First-principles data

compound  symmetry  case  method  remark  highest phonon wavenumber at q = 0 (without LO–TO splitting) [cm-1]  observed
Sc3PtO  Pm-3m, no. 221  -  vdW-DF3-opt2  without LO-TO splitting  506  -
InGa3As3N  Pm, no. 6  [001] axis strained uniaxially by +3.6%  N12  without LO-TO splitting  546  -
La5C  R-3m, no. 166  -  PET-OMAD-S (machine-learned potential)  without LO-TO splitting  365  -
RbZn2AlS4  I-42m  -  DFT-r2SCAN  without LO-TO splitting  460  -
AgGa2SbTe2  I-4m2, no. 119  at the lattice parameters of AgGa2AsTe2  DFT (LDA)  without LO-TO splitting  247  -
alpha-N  Pa-3, no. 205  at a pressure of 3 GPa  MACE-MPA-0+D3(BJ) (machine-learned potential)  without LO-TO splitting  2431  N2 (Pa-3) at ambient pressure: highest zone-centre phonon 2328 cm⁻¹ (Raman)
BaIr2Cu  R3m, no. 160  biaxially strained by -2.4% in the (0001) plane  DFT-r2SCAN  without LO-TO splitting  238  -
In4NAs3  Pmm2  on the lattice of In4NP3  PET-OMat-S (machine-learned potential)  without LO-TO splitting  491  -
In2Al2SbAs3  P-4m2, no. 115  -  MACE-MPA-0 (machine-learned potential)  without LO-TO splitting  317  -
TiRhGe  P63/mmc, no. 194  -  DFT-HSE06  without LO-TO splitting  323  -
TiAg  Pm-3m  -  DFT-PBEsol  without LO-TO splitting  176  -
Ga4NAs3  Pmm2  -  PET-MAD-S 1.6 (machine-learned potential)  without LO-TO splitting  534  -
MgCaTe2  P4/mmm, no. 123  -  DFT-PBEsol  without LO-TO splitting  200  -
HgGa2Se2Te2  C2, no. 5  -  DFT-PBEsol  without LO-TO splitting  234  -
GaPSSe3  P1  on the lattice of GaAsSSe3  DFT-HSE06  without LO-TO splitting  514  -
NiPdIn4  P4/mmm  -  PET-OMat-S (machine-learned potential)  without LO-TO splitting  171  -
CaPdGa2Ge  I4mm, no. 107  -  DFT-HSE06  without LO-TO splitting  237  -
LaLuCu2O2Te2  P4mm, no. 99  -  PBEsol+U  without LO-TO splitting  451  -
Hf4CN  Cmmm, no. 65  -  DFT-PBEsol  without LO-TO splitting  636  -
CuPtF6  R-3, no. 148  uniaxial [0001] strain of +2%, laterally clamped  SevenNet-0 (machine-learned potential)  without LO-TO splitting  514  -
Co4NiPtGa6  I4/mmm, no. 139  at a pressure of 15 GPa  PET-OMat-S (machine-learned potential)  without LO-TO splitting  315  -
MgYAu2Cd2  P-3m1, no. 164  biaxially strained by +1% in the (0001) plane  DFT-HSE06  without LO-TO splitting  231  -
Tl2Te  C2/m, no. 12  at the lattice parameters of In2Te  PET-OMat-S (machine-learned potential)  without LO-TO splitting  108  -
Pb4SSeTe2  R3m  -  MACE-MPA-0 (machine-learned potential)  without LO-TO splitting  238  -